Simulation summary

Calculations on GeO₂ in I4₁/amd, tetragonal with LDA yield a volume of 10 Å³/atom. When GeO2 (P42/mnm) is measured, the volume is 9.20 Å³/atom (diffraction).
With PBEsol, we obtain for Ba₂ZrPbO₆ in I4/m, tetragonal (+1.6% biaxial strain in the (001) plane, other dimensions held) a static dielectric constant of 41.